First-principles data

zircon-type LuVO4 / AM05 / volume 12.8 Å³/atom [expt.: volume 12.80 Å³/atom (298 K, diffraction)]
karrooite (MgTi2O5) in Cmcm / vdW-DF3-opt2 / isotropic shear modulus 73.8 GPa / isotropic Young's modulus 193 GPa / isotropic Poisson's ratio 0.310 / elastic constant C11 316 GPa / elastic constant C12 152 GPa / elastic constant C13 107 GPa [expt.: Young's modulus 250 GPa (298 K)]
Co3Al2Si3O12 garnet / r²SCANh / volume 9.3 Å³/atom [expt.: volume 9.40 Å³/atom (diffraction)]
inverse spinel NiFe2O4 in Imma / HSEsol (remark: the highest polar mode's) / TO phonon at Γ 707 cm⁻¹
zircon-type LuPO4 in I41/amd / rev-vdW-DF2 / formation energy -3.12 eV/atom [expt.: formation enthalpy -1956 kJ/mol, or -3.378 eV/atom (powder, 298.15 K, oxide-melt solution calorimetry)]
Hf2SnC MAX phase in P63/mmc / PBEsol / bulk modulus 149 GPa [expt.: bulk modulus 169 GPa (MAX phase)]
orthorhombic Mo2C / PBEsol / volume 12.2 Å³/atom
NaCl-type YbAs / B3LYP / spin moment of Yb 0.14 μB [expt.: ordered moment 0.85 μB (for Yb)]